DFT results

Q: What does HSE06 give for InGa2As2Sb (space group #8)?
A: The E_form is -0.30 eV/atom.

Q: What does BEEF-vdW give for Al2S2Se (space group #44)?
A: The E_form is -1.04 eV/atom.

Q: What does r2SCAN give for B2Si3GeP2 (space group C2)?
A: The E_form is -0.16 eV/atom.

Q: What does OFR2 give for SrMgPd2Zn2 (space group #164)?
A: The E_form is -0.52 eV/atom.

Task: estimate the SevenNet-l3i5 (machine-learned potential) result for BaCdTe2 (space group #119).
Answer: E_form -1.07 eV/atom

Experiment gives Cu2GeS3 (Cc) a formation enthalpy of -214 kJ/mol (by electromotive force measurements).
Q: What does vdW-DF-cx give for monoclinic Cu2GeS3 (remark: doubtful: it includes the strain energy of another functional's geometry)?
A: The E_form is -0.41 eV/atom.

Q: What does r2SCAN give for V2CO (space group #123) (remark: not the ground state; doubtful)?
A: The E_form is -1.29 eV/atom.

Task: estimate the AM05 result for AgBi3S6 (space group #2) (remark: doubtful: it includes the strain energy of another functional's geometry).
Answer: E_form -0.14 eV/atom

Q: What does r2SCAN give for La3Sb2Te (space group #164)?
A: The E_form is -1.67 eV/atom.

Q: What does PBEsol give for Sc4S3O3 (space group #5)?
A: The E_form is -2.72 eV/atom.

Task: estimate the LDA result for Li2YGaTe4 (space group #82).
Answer: E_form -0.80 eV/atom

Q: What does SevenNet-0 (machine-learned potential) give for AlGa3Se4 (space group #5)?
A: The E_form is -0.51 eV/atom.

Q: What does PET-MAD-S 1.6 (machine-learned potential) give for Be2Zn3S3Te2 (space group #160)?
A: The E_form is -0.76 eV/atom.

Q: What does r2SCAN give for Mg3Cd3Pt4Au2 (space group #139)?
A: The E_form is -0.57 eV/atom.

Task: estimate the r2SCAN result for CaCdSe2 (space group R-3m).
Answer: E_form -1.46 eV/atom

Measurements on ZrSi (orthorhombic) find a formation enthalpy of -35.4 kcal/mol.
Task: estimate the r²SCAN-L result for CrB-type ZrSi.
Answer: E_form -0.88 eV/atom